Calculated properties

Compound; Space group; Case; Functional; Remark; net magnetization [μB/atom]; measured
F6KRh; #148; -; r²SCAN+D3(BJ)-ATM; -; 0.25; -
Heusler Ru2SiV; -; -; HSE; not the ground state; 0.25; -
trimanganese silicide (Mn3Si); #223; -; GGA-PBEsol; -; 0.40; -
Br6Cu2Mo; #148; +1.2% biaxial strain parallel to (0001); r²SCAN+D3(BJ); -; 0.22; -
D03 Fe3Ge; -; -; r²SCAN+SOC; -; 1.80; saturation moment per atom 1.323 μB (saturation magnetisation)
Cu3GaTi2; #166; -; r²SCAN+D3(BJ)-ATM; -; 0.49; -
Co3GaMg2; #166; -2% biaxial strain parallel to (0001); AM05; -; 0.63; -
MgLaMn2Al; I-4m2; -; GGA-PBEsol; -; 0.42; -
B2 MnRh; -; -; r²SCAN+SOC; -; 2.08; -
Ga2MnNi3; #164; +0.75% biaxial strain parallel to (0001); AM05; -; 0.66; -
Heusler Co2MnGa; Fm-3m; +1.6% uniaxial strain along [110]; GGA-PBEsol; -; 1.02; unstrained Co2MnGa (cubic Heusler, Fm-3m): saturation moment per atom 1.01 μB
CaF6Mn; #148; +0.5% biaxial strain parallel to (0001); WC; -; 0.38; -
CeMgSn; #139; +2% biaxial strain parallel to (100); LDA; -; 0.29; -
Mg2TaTi; #123; -; HSE; -; 0.44; -
Co2CrMnTa2; #12; -; r²SCAN; doubtful: the cells may be in different spin or electronic states, so their differences needn't come from the stated change; 0.24; -
CuNiO2; #12; -; r²SCAN+rVV10; doubtful; 0.25; -
AlCo2Ti; #225; in the unit cell of TiAg2Al; r²SCAN; doubtful; 0.44; unstrained AlCo2Ti (L2_1, Fm-3m): saturation moment per atom 0.177 μB
LaFeMnSi2; I-4m2; -; PBEsol+SOC; -; 0.48; -
Ga3InSb5V; #160; -; HSE; -; 0.21; -
BaF6NiZn; #149; -; TPSS; -; 0.22; -
MgMn2P2; P-3m1; -; HSEsol; -; 1.99; -
AgAlGaNi; #216; in the unit cell of NiCuGaAl; r²SCAN+rVV10; -; 0.00; -
Al2CoPt; #4; -; r²SCAN; -; 0.27; -
Mn2Se4Sn; #65; -; LDA; -; 0.00; -
Cr10CuMn; #12; -; AM05; -; 0.00; -
TaVPd10; C2/m; on the lattice of HfTaPd10; r²SCAN; -; 0.15; -
Cu2Eu2GeSi; #187; in the unit cell of Ca2Cu2SiGe; PBEsol+U; -; 2.42; -
Fe5Al4Si; P4/mmm; -; optB88-vdW; -; 0.24; -
Au10TaV; #44; -; HSE; not the ground state; 0.22; -
AuCFeMn; #10; -; PBEsol+SOC; -; 1.07; -
MnNi2O6; #162; -; rVV10; -; 0.33; -
FeNiSi2; #123; -; r²SCAN; -; 0.36; -